With r2SCAN, we obtain for the (131) face of titanium molybdenum germanide (Ti2MoGe6) [C222, #21] a surface energy of 1.4 J/m2.

Calculations on U3Ni3Sn4 intermetallic [I-43d, #220] with r2SCAN yield a volume of 21 Å³/atom. Experimentally, U3Ni3Sn4 (I-43d) has a volume of 20.44 Å³/atom (diffraction).